Within PBE, Mg₃Al₂N₄ in C2/c (ε_biax = +3% in the (100) plane) is found to have a CBM effective mass of 0.25 m0. Within LAK, cesium silver antimony bromide double perovskite in Fm3̄m is found to have a CBM effective mass of 0.29 m0. cesium thallium trichloride in Fm3̄m (ε_biax = -3% in the (001) plane) was studied in r²SCAN, where its CBM effective mass equals 0.27 m0. Within GLLB-SC, defect chalcopyrite ZnGa2Se4 in I-4 (+1% biaxial strain in the (001) plane) is found to have a CBM effective mass of 0.16 m0. HfTiZr2O8 in P-42m was studied in PBE (remark: doubtful), where its CBM effective mass equals 1.98 m0. Within LDA, aluminum nitride in P6̄m2 is found to have a CBM effective mass of 0.22 m0. A sheet of InGe2SbS5 was studied in PBE, where its CBM effective mass equals 0.23 m0. Experiment gives unstrained TiO2 (anatase, I41/amd) an electron mass of 1 m_e (single crystal). Within GLLB-SC, TiO2 in P6222 (-2% biaxial strain in the (10-10) plane) is found to have a CBM effective mass of 1.45 m0. Within vdW-DF-C09, Ge₂N₂O in Cmc2₁ (-1% strain applied along the [001] axis) is found to have a CBM effective mass of 0.32 m0. In experiments on SrTiO3 (Pm-3m), the electron mass is 1.8 mₑ (roughly, a density-of-states mass, at light doping, below 9 K, from the electronic specific heat, on Nb-doped single crystals). Within LDA, cubic strontium titanate in Pm3̄m (under 5 GPa) is found to have a CBM effective mass of 0.51 m0. Within GLLB-SC, a two-dimensional structure of Ga₄TeSe₂S is found to have a CBM effective mass of 0.23 m0. Within LDA, Pb₂HfZrO₆ in P4mm (ε_biax = +2% in the (100) plane) is found to have a CBM effective mass of 0.34 m0. kotoite (Mg₃B₂O₆) (ε_biax = -3% in the (010) plane) was studied in PBEsol, where its CBM effective mass equals 0.45 m0. ZrTi₃O₈ in C222 (+1% strain applied along the [010] axis) was studied in GFN1-xTB (tight binding) (remark: doubtful), where its CBM effective mass equals 1.26 m0. Experimentally, SiO2 (amorphous) has an electron mass of 0.5 m_e (film, tunnelling effective mass, thermally grown thin oxide, Fowler-Nordheim tunnelling). Within PBEsol, silica in I4/mmm is found to have a CBM effective mass of 0.60 m0. FeAsS in P21/c (-3% biaxial strain in the (100) plane) was studied in r²SCAN (remark: doubtful), where its CBM effective mass equals 2.19 m0. Experimentally, unstrained ZnO (hexagonal (C6v), P63mc) has an electron mass of 0.28 m_e (single crystal). wurtzite ZnO in P63mc (+1% uniaxial strain along [1-100]) was studied in LDA, where its CBM effective mass equals 0.15 m0. perovskite MgGeO3 in Pnma (+3% uniaxial strain along [001], other dimensions held) was studied in PBE+D3, where its CBM effective mass equals 0.33 m0. Within mBJ, Li4NaF5 in I4/mmm (+2.25% shear strain between [001] and [100]) is found to have a CBM effective mass of 0.83 m0. Within r²SCAN, BaFe2TiO6 in R3 (remark: doubtful) is found to have a CBM effective mass of 4.81 m0. SnSi₃C₄ in P4̄3m (+0.8% strain applied along the [111] axis) was studied in PBEsol, where its CBM effective mass equals 0.52 m0. WMoS₄ in P6̄m2 (ε_biax = -1.2% in the (0001) plane) was studied in vdW-DF (remark: doubtful), where its CBM effective mass equals 0.79 m0. A two-dimensional structure of germanium phosphide (+0.5% in-plane biaxial strain) was studied in GLLB-SC, where its CBM effective mass equals 0.27 m0. Within PBE+D3, InGaO₃ in Cm (-1.5% strain applied along the [010] axis) is found to have a CBM effective mass of 0.16 m0. Within GLLB-SC, a two-dimensional structure of MgSnS₂ (uniaxially strained by +4% along a shortest lattice vector) is found to have a CBM effective mass of 0.53 m0. Within PBE, WCrO₆ in Cmm2 (+3.6% shear, axes [010] and [001]) (remark: doubtful) is found to have a CBM effective mass of 1.02 m0. CdBe₃SeTe₃ in Pmm2 was studied in PBEsol (remark: doubtful), where its CBM effective mass equals 0.37 m0. Sn2GeSi3N8 in C2 (+1.6% biaxial strain in the (001) plane, other dimensions held) was studied in PBE, where its CBM effective mass equals 0.25 m0. Within PBE, Ge₂ZrHfO₆ in P4/mmm (remark: doubtful) is found to have a CBM effective mass of 0.29 m0. Within WC, PbZnSSe in P3m1 (under 6 GPa) is found to have a CBM effective mass of 0.60 m0. Cd₂MnSiO₆ in Fm3̄m was studied in PBEsol (remark: not the ground state), where its CBM effective mass equals 0.23 m0. Hf2ZrSi3N8 in P1 (+2% biaxial strain in the (010) plane, other dimensions held) was studied in PBEsol (remark: doubtful), where its CBM effective mass equals 1.10 m0.